| Compound | Space group | Case | Method | Remark | Result | experiment |
|---|---|---|---|---|---|---|
| Ba2La3Ti2Nb2O15 | P-3c1 | - | DFT (r2SCAN) | - | density 6.26 g/cm³; energy above competing phases 17 meV/atom; cohesive energy 6.80 eV/atom; states at Fermi level 0.16 per eV per atom | - |
| Ca3CTe | #12 | - | DFT (r2SCAN) | - | calculated band gap 0.00 eV | - |
| RhVS4 (rhodium vanadium sulfide) | #62 | - | HSE06+D3 | the magnetic order is undecided | net moment 0.33 μB per atom | - |
| P3N5 | #147 | - | r2SCAN+rVV10 | - | volume 10.8 Å³ per atom | P3N5 (Imm2): volume = 9.25 Å³/atom (diffraction) |
| intermetallic ScTiMn4 | #160 | - | DFT (r2SCAN) | - | shear modulus 71 GPa; Young's modulus 150 GPa | - |
| NaLiLu2N8O24 | #1 | start: r²SCAN | GW (G0W0 from r2SCAN) | - | calculated band gap 8.10 eV | - |
| Mn2Fe5GaN8 | Cm | - | DFT (r2SCAN) | - | energy of formation -0.25 eV per atom | - |
| Cr5HfNb6Se18 (chromium hafnium niobium selenide) | #162 | - | DFT (r2SCAN) | - | shear modulus 47 GPa; Young's modulus 115 GPa | - |
| HgGa6SnAs8 (mercury gallium tin arsenide) | #216 | - | r2SCAN+rVV10 | - | density 5.80 g/cm³; energy above competing phases 44 meV/atom; cohesive energy 3.22 eV/atom; states at Fermi level 0.01 per eV per atom | - |
| CuNiFeKrS4 | C2/m | - | r2SCAN+rVV10 | - | energy of formation -0.36 eV per atom | - |
| Tl4SiO4 | I-4 | - | HSE06, on r2SCAN's cells | - | HSE06 gap's slope with the logarithm of the volume 3.76 eV | - |
| MgS | P63/m | - | DFT (r2SCAN) | - | net moment 0.00 μB per atom | - |